First-principles data

Crystal & Space group & System & Theory & Remark & Result & experiment \\
\hline
TaNbWRu & P4mm, tetragonal & - & DFT (r2SCAN) & - & mean atomic volume 16.3 Å3/atom & - \\
CmCo$_{2}$ & Fd$\bar{3}$m, cubic & - & optB86b-vdW & not the ground state; doubtful: it includes the strain energy of another functional's geometry & E$_{form}$ 0.86 eV/atom & - \\
Ta₃WCN₃ & Pm, monoclinic & - & DFT (LDA) & - & theoretical band gap E$_{g}$ 0.00 eV & - \\
Li2BaTe2 & I4/mmm & - & PBEsol+D3 & - & electron effective mass m* 0.33 m₀ & - \\
NaLaTiO4 & P4/nmm & - & N12 & - & theoretical band gap E$_{g}$ 2.21 eV & - \\
AlGaTe$_{3}$ & Cc, monoclinic & under biaxial strain of +1% in the (100) plane & HSE12s & - & theoretical band gap E$_{g}$ 1.20 eV & - \\
WIr & I4$_{1}$/amd, tetragonal & - & DFT (r2SCAN) & - & phonon resistivity ρ$_{ph}$ perpendicular to c at T = 300 K 24.58 μΩ cm; c-axis electron-phonon resistivity at 300 K 17.12 μΩ cm; λ 0.714; average distance an electron travels between collisions at 300 K 3.721 nm & - \\
lithium niobate-type MgTiO$_{3}$ & - & under biaxial strain of -1% in the (10$\bar{1}$0) plane & DD-r²SCANH & - & theoretical band gap E$_{g}$ 5.83 eV & unstrained MgTiO3 (geikielite, R-3): band gap = 3.7 eV \\
Cd$_{3}$ZnS$_{4}$ & P$\bar{4}$3m, cubic & - & DFT (r2SCAN) & - & static ε$_{r}$ 9.1 & - \\
GaAlAs$_{2}$ & I$\bar{4}$2d, tetragonal & at the lattice parameters of GaAlP$_{2}$ & PBEsol+D3(BJ) & - & theoretical E$_{g}$ (direct) 1.127 eV & - \\
3R-MoS$_{2}$ & R3m, rhombohedral & -2% strain applied along the [1$\bar{1}$00] axis & LDA+SOC & - & E$_{strain}$ 4.926 meV/atom; σ (uniaxial, tension positive) -4.707 GPa & - \\
TiCuAl$_{6}$ & P4/mmm, tetragonal & - & hybrid DFT (HSE06) & without LO-TO splitting & ω$_{max}$(Γ) 332 1/cm & - \\
HfTiAl$_{4}$ & F$\bar{4}$3m, cubic & - & DFT (r2SCAN) & - & crystal density 5.610 g/cm^3; average nearest-neighbor distance 2.744 Å; a-axis length 7.342 Å; mean distance d$_{avg}$ of the 16 nearest atoms from the Ti site 3.078 Å & - \\
BaZrAg & P4/nmm, tetragonal & - & DFT-PBEsol & - & mean atomic volume 29.3 Å3/atom & - \\
half-Heusler TiPtGe & F-43m & +1% uniaxial strain along [111] & PBEsol on HSE06 bands + SOC & - & μ$_{p}$ at 300 K (isotropic average) 93.88 cm² V⁻¹ s⁻¹; hole mobility along the stress direction at 300 K 57.22 cm² V⁻¹ s⁻¹; average hole mobility perpendicular to the stress at 300 K 112.2 cm² V⁻¹ s⁻¹ & - \\
2H-SnS$_{2}$ & P$\bar{3}$m1, trigonal & under biaxial strain of -1.5% in the (0001) plane & r²SCAN+D3(BJ) & - & mean atomic volume 22.5 Å3/atom & - \\
Cd$_{4}$SnS$_{4}$Te & R3m, rhombohedral & - & PET-OMat-S (machine-learned potential) & - & bulk modulus 58 GPa & - \\
rhombohedral BN & - & - & hybrid DFT (HSE06) & - & theoretical E$_{g}$ (direct) 6.117 eV & BN (hexagonal (h-BN), P63/mmc): smallest direct gap = 6.4 eV (film, 300 K, photocurrent spectroscopy) \\
Cu2ZnSnSe3S & Cm & - & PET-OMat-S (machine-learned potential) & - & mean atomic volume 22.9 Å3/atom & - \\
TaZnGaAl & I$\bar{4}$m2, tetragonal & - & hybrid DFT (HSE06) & - & bulk modulus 134 GPa & - \\
SnCoGe & F$\bar{4}$3m, cubic & - & MS0 & - & E$_{form}$ -0.11 eV/atom & - \\
ordered CdS₀.₂₅Se₀.₂₅Te₀.₅ & P4̄2m & - & LDA (VWN) & - & theoretical E$_{g}$ (direct) 0.221 eV & - \\
Ca2CuGa & Fm-3m & - & DFT (r2SCAN) & - & E$_{form}$ -0.22 eV/atom & - \\
RuTiAl & I4mm & +4.5% shear strain between [110] and [001] & TM & - & DOS within ~0.2 eV of E$_{F}$ 0.832 states/eV per atom; avg. Fermi velocity v$_{F}$ 2.038 10⁵ m/s; spin polarisation near the Fermi level -3.52 %; maximum site-projected spin moment 0.447 μB; E$_{strain}$ 10.08 meV/atom; shear stress σ$_{s}$ 4.837 GPa & - \\
HfVSi$_{2}$O$_{7}$ & C2, monoclinic & - & LDA+U & - & magnetic moment 0.27 Bohr magnetons per atom & - \\
SrPdF6 & Fm-3m & - & DFT (r2SCAN) & without LO-TO splitting & ω$_{max}$(Γ) 620 1/cm & - \\
Zn$_{2}$Cd$_{3}$Te$_{5}$ & I$\bar{4}$m2, tetragonal & - & PET-OMat-S (machine-learned potential) & - & bulk modulus 37 GPa & - \\
Zr4CdSiC2 & P-6m2 & - & SCAN+rVV10 & doubtful: it includes the strain energy of another functional's geometry & E$_{form}$ -0.77 eV/atom & - \\
VZn$_{3}$ & Pm$\bar{3}$m, cubic & - & vdW-DF-C09 & - & DOS within ~0.2 eV of E$_{F}$ 0.458 states/eV per atom; avg. Fermi velocity v$_{F}$ 3.834 10⁵ m/s & - \\
Cu4TiTe4 & I-42m & +1.5% uniaxial strain along [110], other dimensions held & DFT (r2SCAN) & - & static ε$_{r}$ 12.6 & - \\
Pd$_{5}$In & P$\bar{6}$2m, hexagonal & - & DFT-PBEsol & without LO-TO splitting & ω$_{max}$(Γ) 214 1/cm & - \\
FrAu$_{3}$S$_{2}$ & P$\bar{3}$m1, trigonal & - & DFT-PBEsol & without LO-TO splitting & ω$_{max}$(Γ) 339 1/cm & - \\